DFT results

| compound | space group | case | theory | remark | result | expt. |
|---|---|---|---|---|---|---|
| TaW3 | Fm-3m | (110) surface, 6.7 Å film | SevenNet-l3i5 (machine-learned potential) | - | surface energy σ 3.06 J/m2 | - |
| litharge (PbO) | - | atomically thin sheet, 2 monolayers | HSE06@PBE | - | E_vac − E_VBM 5.00 eV | - |
| Ga2SeS | P-6m2, hexagonal | - | HSE03 | - | computed largest Eg near the Fermi energy 1.896 eV; computed E_LUMO − E_HOMO 1.896 eV | - |
| hexagonal Na3Bi | P63/mmc, hexagonal | (0001) facet, 14.4 Å slab | PBEsol | doubtful: the gap is so narrow that the bands may be crossed or inverted | computed Eg^dir 0.038 eV | Na3Bi (6-layer polytype, P63/mmc): band gap 0.07 eV (film, 4 layers, 4.5 K, scanning tunnelling spectroscopy) |
| Zn4SnSiGe2N8 | P1, triclinic | - | SCAN | - | me* 0.20 m₀ | - |
| Bi3SbSeTe5 | - | neutral Se on the Bi site (SeBi) (site 1 of 3) in a sheet, supercell of 20 atoms | PBEsol | doubtful | vacuum work function 5.15 eV | - |
| ZrCuSiP | P4/nmm | - | LDA | doubtful: it includes the strain energy of another functional's geometry | formation energy per atom -0.82 eV atom⁻¹ | - |
| 1T-TiSSe | - | atomically thin sheet, 2 monolayers | rev-vdW-DF2 | doubtful | vacuum work function 5.70 eV | - |
| SiC | Cm, monoclinic | - | LDA | - | density of electronic states g(E) within roughly 0.4 eV on either side of the Fermi level 0.129 states/eV per atom | - |
| AlIn2Ga2P3As2 | Cm, monoclinic | - | r2SCAN | doubtful: it includes the strain energy of another functional's geometry | ΔH_mix relative to In3Ga2P3As2 (Cm) and Al3Ga2P3As2 (Cm) 4.464 meV atom⁻¹ | - |
| CdCl2 | R-3m | - | rev-vdW-DF2 | - | computed electronic band gap 3.24 eV | band gap 6.4 eV (single crystal, near-normal-incidence reflectance) |
| CoPdNi | I4mm, tetragonal | (110) facet, 7.3 Å slab | PBE | - | magnetic moment per atom 1.01 μB/atom | - |